Computed values

According to LDA, TaWMo in Fmm2 (remark: doubtful: it includes the strain energy of another functional's geometry) has a ΔH_f of -0.1 eV per atom.

According to SevenNet-l3i5+D3(BJ) (machine-learned potential), ScInO₃ in R3c has a ΔH_f of -2.6 eV per atom.

According to LDA, 2H-WSSe in P63mc has a ΔH_f of -0.8 eV per atom.

According to PBE, HfCoNiSi2 in I-4m2 has a ΔH_f of -0.7 eV per atom.

At the SevenNet-0 (machine-learned potential) level, In₂GeMoS₈ in I4̄m2 shows a ΔH_f of -0.4 eV per atom.

At the MACE-MPA-0+D3(BJ) (machine-learned potential) level, Ba2ZrSnO6 in P4/mmm shows a ΔH_f of -3.0 eV per atom.

According to r2SCAN, monoclinic Cr₅Te₈ (remark: doubtful: it includes the strain energy of another functional's geometry) has a ΔH_f of -0.4 eV per atom.

According to optB86b-vdW, dicalcium nitride in R3̄m (remark: doubtful: it includes the strain energy of another functional's geometry) has a ΔH_f of -0.9 eV per atom.

At the PBEsol level, HfWV2O8 in Pmmm shows a ΔH_f of -2.5 eV per atom.

According to LDA, ordered Si₀.₅Ge₀.₅ in R3̄m has a ΔH_f of 0.0 eV per atom.

At the PBE+D3 level, In2Ga2SSe3 in Cm shows a ΔH_f of -0.6 eV per atom.

At the PBE+D3(BJ) level, Cs₂AgBiI₄Br₂ in I4/mmm shows a ΔH_f of -1.3 eV per atom.

At the PET-OMat-S (machine-learned potential) level, MgMn₆Al₂GaAs₃ in P6̄m2 shows a ΔH_f of -0.2 eV per atom.

At the MACE-MPA-0 (machine-learned potential) level, tsumgallite (HGaO₂) shows a ΔH_f of -1.7 eV per atom. Experiment gives it a formation enthalpy of -705.1 kJ/mol (powder, from solubility measurements and heat-capacity entropy).

At the PBE level, TiWC in P3m1 (remark: doubtful: it includes the strain energy of another functional's geometry) shows a ΔH_f of -0.5 eV per atom.

According to PBEsol, Ca₃Ag₃As₂P in P6̄2c has a ΔH_f of -0.8 eV per atom.

According to SevenNet-0 (machine-learned potential), PbSrNb2O6 in I-42m has a ΔH_f of -2.4 eV per atom.

According to MACE-MPA-0 (machine-learned potential), HfSnSi₂O₈ in P1̄ has a ΔH_f of -2.7 eV per atom.

At the LDA level, TaMo4 in I4/m shows a ΔH_f of -0.1 eV per atom.

At the r2SCAN level, BaSrHfSnO₆ in P2/m shows a ΔH_f of -3.1 eV per atom.

According to PET-MAD-S 1.6 (machine-learned potential), ordered In₀.₆Ga₀.₄As₀.₂Sb₀.₈ in Cm has a ΔH_f of -0.2 eV per atom.

At the revPBE level, Co₂PtPdNi₈ in Pm (remark: doubtful: it includes the strain energy of another functional's geometry) shows a ΔH_f of 0.0 eV per atom.

According to LDA, TaNbC2 in P-6m2 has a ΔH_f of -0.2 eV per atom.

According to LDA, ordered K₀.₆Na₀.₄Cl in Immm (remark: doubtful: it includes the strain energy of another functional's geometry) has a ΔH_f of -2.2 eV per atom.

At the PBE level, ZrTiNbN₃ in Imm2 shows a ΔH_f of -1.5 eV per atom.

At the r2SCAN+rVV10 level, a sheet of alpha-GeSe in Pnma (1 layer) (remark: doubtful: it includes the strain energy of another functional's geometry) shows a ΔH_f of -0.1 eV per atom.

At the MACE-MPA-0 (machine-learned potential) level, SnSb2Te4 in R-3m (remark: doubtful: it includes the strain energy of another functional's geometry) shows a ΔH_f of -0.2 eV per atom. Experimentally, SnSb2Te4 (R-3m) has a formation enthalpy of -143.6 kJ/mol, or -0.2126 eV/atom (298 K, EMF measurements).

According to rev-vdW-DF2, PdSeS in Pca21 has a ΔH_f of -0.3 eV per atom.

At the PBE level, AlYO3 in P3m1 (remark: doubtful: it includes the strain energy of another functional's geometry) shows a ΔH_f of -3.0 eV per atom. In experiments on AlYO3 (perovskite, Pnma), the formation enthalpy is -1813.4 kJ/mol, or -3.7589 eV/atom (298 K).

According to PBE, GaBNP in R3m has a ΔH_f of -0.4 eV per atom.

At the PET-OMat-S (machine-learned potential) level, CuPd₃ in Pm3̄m shows a ΔH_f of -0.1 eV per atom.

According to PBE+D3, calcium plumbate in Pbam has a ΔH_f of -2.2 eV per atom.